Computed values

- monoclinic Bi2Te2S (C2/m): HSE06+D3(BJ) volume 30 Å³/atom [measured: Bi2Te2S (R-3m): volume 32.29 Å³/atom (diffraction)]
- tetragonal YZnCa2 (P4mm): TPSS formation energy -0.1 eV/atom
- rock-salt AlP: PET-OMat-S (machine-learned potential) volume 16 Å³/atom
- Ga5PSb4 (Imm2): PBEsol+D3(BJ) (remark: doubtful: it includes the strain energy of another functional's geometry) formation energy -0.1 eV/atom
- cubic CuMoFr2I6 (Fm-3m), pressure: 1 GPa: HSE (remark: not the ground state) calculated band gap 1.4 eV
- tetragonal MgCaCs2As2 (P-4m2): HISS bulk modulus 22 GPa
- trigonal Ti3S2Te4 (P3m1), pressure: 4 GPa: r2SCAN+rVV10 (remark: doubtful: the average over energy may be far from the value at the Fermi level itself, and can even change the other way) density of states within about 0.2 eV of the Fermi level 0.393 states/eV per atom
- trigonal Mn3TaGe2C2 (P3m1): r2SCAN+rVV10 magnetic moment 0.8 μB/atom
- Zn3CdO8 (R-3): r2SCAN+rVV10 formation energy -0.9 eV/atom
- InGaAs2O8 (P-1): r²SCAN volume 10 Å³/atom
- orthorhombic GaNi4Y (Cmmm): r²SCAN lowest optical phonon at the zone centre (negative if imaginary) 109.6 cm⁻¹
- orthorhombic Ba2F5 (Ibam): GGA-PBEsol density of states within about 0.4 eV of the Fermi level 0.964 states/eV per atom, shear modulus (Hill average) 25.80 GPa, Young's modulus (Hill average) 68.03 GPa, Poisson's ratio (Hill average) 0.319, longitudinal speed of sound in a polycrystal 4.255 km/s, transverse speed of sound in a polycrystal 2.196 km/s